Simulation summary

With PBEsol, we obtain for Cd₂MgS₃ (P3̄m1) ((0001)-plane biaxial strain: +4.5%, cell clamped out of plane) an energy relative to the unstrained cell of 40.84 meV/atom and a mean in-plane stress, positive in tension of 6.955 GPa.
With HSE06, we obtain for CaO₂ (Immm) a volume of 12.8 Å³/atom.
With PBEsol, we obtain for InNaLi₂Cl₆ (R3) (remark: doubtful) a hole mass (harmonic mean over directions) of 2.437 m_e.
With MS-PBEl, we obtain for NiSrSi (P4/nmm) ((001) in-plane biaxial strain of +1%) a volume of 24.1 Å³/atom.
Calculations on CdPb3S3Se (R3m) with sX-LDA yield a theoretical band gap of 1.00 eV.
Calculations on thortveitite-type Sc₂Si₂O₇ with G0W0+BSE yield a binding energy of the lowest direct exciton of 1.167 eV, an energy of the lowest bright exciton of 7.317 eV and a refractive index at 589 nm with excitons of 1.805. In the lab, it shows a refractive index of 1.756 (thortveitite, single crystal, at 589 nm, least principal value).
With HSE06, we obtain for GeBi₂SeTe₃ (R3m) ((112̄0) in-plane biaxial strain of +2.4%) a theoretical smallest direct gap of 0.315 eV.
With PET-OMAD-S (machine-learned potential), we obtain for Sr2MgAg (P4mm) a bulk modulus of 22 GPa.
Calculations on Nb₇Ta₂ (C2/m) ((100) in-plane biaxial strain of -2%) with r²SCAN (remark: without LO-TO splitting) yield a top optical phonon of 203 cm-1.
With LDA, we obtain for TiNiIrSn (I-4m2) a net moment of 0.00 μB/atom.
Calculations on AgAuCl₆ (R3̄) ((0001) in-plane biaxial strain of -0.5%) with DD-PBE0 (remark: doubtful: the step to a band edge, which was taken from another method's bands, may not hold here) yield a theoretical band gap of 1.31 eV.
With SevenNet-0 (machine-learned potential), we obtain for Ca2PtAuP2 (P-6m2) (+1.5% biaxial strain in the (001) plane) (remark: without LO-TO splitting) a top optical phonon of 301 cm-1.
Calculations on CaBa₄Te₅ (I4/mmm) with r²SCAN+D4 yield a theoretical band gap of 1.90 eV.
With PET-MAD-S 1.6 (machine-learned potential), we obtain for SrCaGa (P4/nmm) (remark: without LO-TO splitting) a top optical phonon of 209 cm-1.
With LDA, we obtain for ScInSe2 (R-3m) (remark: doubtful: the gap is so narrow that the bands may be crossed or inverted) a theoretical band gap of 0.04 eV.
Calculations on zinc-blende AlAs (F-43m) (+1.5% uniaxial strain along [110]) with CHGNet 0.3.0 (machine-learned potential) yield a volume of 23.6 Å³/atom. In the lab, unstrained AlAs (F-43m) shows a volume of 22.67 Å³/atom (diffraction).